Simulation summary

We ran HSE on Ga₄SnSb₂Se (#121) and found that its calculated minimum direct band gap is 0.594 eV.
We ran r²SCAN on Ca₂MgSe₃ (#9) and found that its calculated minimum direct band gap is 3.553 eV.
When GaSbO₃ (#160) is calculated with WC, the calculated minimum direct band gap is 3.073 eV.
We ran HSE on Pb₄CdS₃Se₂ (#107) and found that its calculated minimum direct band gap is 1.070 eV.
When BaPb₂Br₅Cl (#8) is calculated with HSE, the calculated minimum direct band gap is 4.281 eV.
We ran DD-PBE0 on Rb₂KTeH (#123) (uniaxial [100] strain of +2%) and found that its calculated minimum direct band gap is 4.242 eV.
When Ag2TlInI4 (P2/m) is calculated with r²SCAN+rVV10, the calculated minimum direct band gap is 1.975 eV.
When SrCaBi₂O₆ (#146) (-1.5% (101̄0) biaxial strain) is calculated with revPBE0, the calculated minimum direct band gap is 4.438 eV, the E_strain is 2.819 meV/atom and the mean biaxial stress (tension positive) is -1.974 GPa.
When ordered Sc₀.₇₅Al₀.₂₅N (#139) is calculated with vdW-DF-cx, the calculated minimum direct band gap is 0.319 eV.
When YGa₄AlP₆ (#156) is calculated with HSE, the calculated minimum direct band gap is 2.046 eV.
When LiBaInSb₂ (#119) is calculated with LAK, the calculated minimum direct band gap is 0.455 eV.
When CSe (#62) is calculated with DD-r²SCANH, the calculated minimum direct band gap is 4.798 eV.
Experiment gives Ga0.75Al0.25N (alloy, P63mc) a band gap of 3.95 eV (film, 106 nm, 300 K, spectroscopic ellipsometry). When ordered Ga₀.₇₅Al₀.₂₅N (#160) is calculated with HSE, the calculated minimum direct band gap is 3.441 eV.
We ran HSE on Si2S3O (C2) (+2% biaxial strain in the (010) plane) and found that its calculated minimum direct band gap is 4.489 eV, its E_strain is 4.461 meV/atom and its mean biaxial stress (tension positive) is 1.662 GPa.
When ordered Ge₀.₅Si₀.₅C (#160) is calculated with PBEsol0, the calculated minimum direct band gap is 3.568 eV.
We ran GLLB-SC on Ca2NBr (R3m) and found that its calculated minimum direct band gap is 5.067 eV.
When CaMgSeS (Amm2) (-3.6% uniaxial strain along [010]) is calculated with LDA (VWN), the calculated minimum direct band gap is 2.477 eV.
When HfTi₂SnC₄ (#156) is calculated with optB88-vdW, the calculated minimum direct band gap is 0.904 eV.
We ran TASK on CsAgSnCl6 (P312) and found that its calculated minimum direct band gap is 2.883 eV.
We ran MGGAC on As₂Sb₂SeSTe₄ (#10) and found that its calculated minimum direct band gap is 0.447 eV.
When Ga3Al4P6Sb (R3m) is calculated with HSEsol+SOC (remark: doubtful: the gap is so narrow that the bands may be crossed or inverted), the calculated minimum direct band gap is 0.444 eV.
We ran r²SCAN on AuAlS₂ (#15) (+0.75% (001) biaxial strain) and found that its calculated minimum direct band gap is 1.589 eV.
We ran B1WC on Cs2AgInCl6 double perovskite (Fm-3m) and found that its calculated minimum direct band gap is 2.224 eV.
When ordered ZnS₀.₈₇₅Se₀.₁₂₅ (#156) is calculated with LMBJ, the calculated minimum direct band gap is 3.137 eV.